compound  space group  case  experiment  method  calculated Eg (direct) [eV]
monoclinic Bi2Hg3S2Cl8  #12  -1% (001) biaxial strain  unstrained Bi2Hg3S2Cl8 (C2/m): band gap = 3.26 eV (optical measurement)  PBE+D3(BJ)  3.009
trigonal ordered MgS0.5Se0.5  #156  -  -  BLYP  2.786
tetragonal TiPbO3  -  uniaxially strained by +4.5% along [110], zero transverse strain  -  DFT-PBEsol  2.046
stannite-type CdCu2SiTe4  -  uniaxial strain ∥ [110]: +0.8%  -  DFT-PBEsol  0.324